Calculated properties

1. fluorite-type In2Pt, at 4 GPa: r2SCAN meta-GGA volume 21.2 Å³/atom; vs measured: In2Pt (Fm-3m) at ambient pressure: volume = 21.48 Å³/atom (diffraction)
2. Zn2CdSeTe2 (Cm, #8): MACE-MPA-0 (machine-learned potential) shear modulus (Hill average) 18.46 GPa, Young's modulus (Hill average) 48.56 GPa, Poisson's ratio (Hill average) 0.315, longitudinal speed of sound in a polycrystal 3.569 km/s, transverse speed of sound in a polycrystal 1.853 km/s, elastic Debye temperature 199.3 K
3. PtIr3Ge2Si2 (Amm2), on the lattice of PtNi3Ge2Si2: DFT (PBEsol) calculated band gap 0.00 eV
4. InPS4 (I-4, #82): DFT (PBEsol) volume 23.8 Å³/atom; vs measured: volume = 23.87 Å³/atom (diffraction)
5. ZrHfSnBaO6 (I-4, #82): DFT-LDA calculated band gap 2.66 eV
6. potassium scandium silver oxide KScAg4O4 (I-4m2, #119), at 20 GPa: mBJ calculated band gap 1.90 eV
7. NiAs-type MoN: RPBE density of states within about 0.2 eV of the Fermi level 0.467 states/eV per atom, mean Fermi velocity 6.932 10⁵ m/s
8. Ge2BiSbSe5 (Cm): PET-OMat-S (machine-learned potential) volume 28.0 Å³/atom
9. lithium lanthanum vanadium oxide LiLaV2O7 (I-4m2, #119), uniaxial ε_[110] = +3%, ε⊥ = 0: PET-OMat-S (machine-learned potential) energy relative to the unstrained cell 7.594 meV/atom, uniaxial stress, positive in tension 6.369 GPa
10. zinc indium aluminum oxide Zn3InAlO6 (R3m, #160): r2SCAN meta-GGA mean electron mass 0.23 m_e
11. MgCu2 (Fd-3m), at 5 GPa: SevenNet-0 (machine-learned potential) volume 13.8 Å³/atom; vs measured: MgCu2 (Fd-3m) at ambient pressure: volume = 14.42 Å³/atom (diffraction)
12. Ge2SnZrO6 (Fm-3m, #225): MACE-MPA-0 (machine-learned potential) energy of formation -1.65 eV/atom
13. α-La2S3: DFT-LDA lattice constant a 7.426 Å, lattice constant b 4.092 Å, lattice constant c 15.51 Å, density 5.271 g/cm³, mean distance to the nearest neighbour 2.844 Å, shortest distance from La to its first shell of neighbours 2.830 Å; vs measured: a = 7.66, b = 4.22, c = 15.95 Å (diffraction, on the paper's own axes), density = 4.9 g/cm³ (α, pycnometry)
14. scandium yttrium oxide ScYO3 (R32, #155): r2SCAN meta-GGA energy of formation -3.85 eV/atom
15. CdPtSeTe (P4/mmm, #123): r²SCAN+SOC density of states within about 0.2 eV of the Fermi level 0.333 states/eV per atom
16. PtNi7Si8 (Cm), -1.5% uniaxial strain along [010]: GFN1-xTB (tight binding) (remark: doubtful: it relaxed to a cell whose proportions differ from the given one's by over 8%) energy relative to the unstrained cell 0.320 meV/atom, uniaxial stress, positive in tension -0.807 GPa
17. indium scandium aluminum nitride In2ScAlN4 (Cm, #8): WC hole mass (harmonic mean over directions) 1.354 m_e
18. normal spinel Ga2CoO4: DFT (PBEsol) (remark: doubtful) mean electron mass 1.96 m_e
19. ordered Mg0.5Zn0.5O (R3m, #160): DFT (PBE) (remark: doubtful) hole mass (harmonic mean over directions) 0.717 m_e
20. Sn2Te3S (Cm): PBEsol+D3(BJ) density of states within about 0.4 eV of the Fermi level 0.439 states/eV per atom
21. silver chromium oxide AgCrO2 (R-3m, #166), in the NaCrO2 lattice: DFT (PBEsol) (remark: without LO-TO splitting) top optical phonon 564 cm-1
22. β-CrCsCl3: r2SCAN meta-GGA (remark: not the ground state; doubtful: it includes the strain energy of another functional's geometry) energy of formation -1.81 eV/atom
23. ordered Sn0.125Si0.875C (P3m1, #156): DFT (PBE) lowest optical phonon at the zone centre (negative if imaginary) 78.12 cm⁻¹
24. intermetallic CeRhIn5 (P4/mmm, #123), biaxially strained by -3.6% in the (001) plane, cell otherwise fixed: DFT (PBEsol) net moment 0.09 μB/atom
25. 3C-SiC (F-43m, #216), ε_[001] = +2.4%, uniaxial: GFN1-xTB (tight binding) lowest optical phonon at the zone centre (negative if imaginary) 674.4 cm⁻¹
26. HfVS4 (P21/m): PBE+U largest spin moment on one atom 1.378 μB
27. strontium hafnium oxide SrHfO3 (P4/mbm, #127): DFT (PBEsol) energy of formation -3.48 eV/atom; vs measured: SrHfO3 (Pnma): formation enthalpy = -1784 kJ/mol (298 K, Kubaschewski's thermochemical tables)
28. Al3PAs2 (Imm2, #44), uniaxial ε_[010] = +2%, ε⊥ = 0: GFN1-xTB (tight binding) energy relative to the unstrained cell 3.022 meV/atom, uniaxial stress, positive in tension 2.200 GPa
29. BiSbTe3 (Cm, #8): HSEsol calculated smallest direct gap 0.360 eV
30. Pt2Al3 (P-3m1), at 8 GPa: EAM (force field) volume 15.5 Å³/atom
31. Ti6CN5 (C2/m, #12), biaxially strained by +3% in the (001) plane, cell otherwise fixed: DFT (PBE) mean distance to the nearest neighbour 2.139 Å, shortest distance from N to its first shell of neighbours 2.139 Å, longest distance from N to its first shell of neighbours 2.226 Å
32. Sn2VS3Se3 (P3m1, #156), under biaxial strain of -3% in the (0001) plane: PBE+D3(BJ) net moment 0.11 μB/atom